Simulation summary

mBJ gives tantalum dioxyfluoride (P42/mmc, No. 131) an electron effective mass m* of 0.77 mₑ.
GGA-PBEsol predicts that zirconia (P42/nmc, No. 137) (biaxially strained by -1% in the (001) plane) (remark: without LO-TO splitting) has a highest phonon wavenumber at q = 0 (without LO–TO splitting) of 658 1/cm. As measured, unstrained ZrO2 (tetragonal, P42/nmc) has a highest zone-centre phonon of 648 cm⁻¹ (powder, Raman spectroscopy).
WC gives HgCd2F6 (P-3m1, No. 164) a theoretical E_gap of 1.9 eV.
r²SCAN gives AlMo (Cmmm, No. 65) (uniaxial strain ε = +1.5% along [100]) a volume of 15 Å³ per atom.
AM05 predicts that MoGe (P6/mmm, No. 191) (at the lattice parameters of FeGe) has a density of electronic states g(E) within roughly 0.2 eV on either side of the Fermi level of 0.400 states/eV per atom.
GGA-PBE gives lead zirconate (Amm2, No. 38) (+2% equibiaxial strain in (001), other strain components zero) an E_strain of 10.61 meV per atom and a mean in-plane stress σ∥ (positive = tensile) of 5.775 GPa.
GGA-PBEsol predicts that GeSc2SeTe3 (Imm2, No. 44) has a volume of 27 Å³ per atom.
PBE0@PBE predicts that HfBa4O6 (R-3c, No. 167) (biaxially strained by +0.5% in the (0001) plane) has a theoretical E_gap of 5.4 eV.
GW (G0W0@PBEsol) gives ordered In0.5Al0.5As0.5Sb0.25P0.25 (Pm, No. 6) a theoretical smallest direct gap of 0.818 eV.
MACE-MPA-0 (machine-learned potential) predicts that AlGa2P3 (I-4m2, No. 119) has a volume of 21 Å³ per atom.
PET-OMat-S (machine-learned potential) gives VLiTe2 (R-3m, No. 166) a volume of 24 Å³ per atom.
PBE+D3(BJ) gives ordered MoS0.5Se1.5 (P-6m2, No. 187) (-1.5% equibiaxial strain in (0001), other strain components zero) an electron effective mass m* of 0.59 mₑ.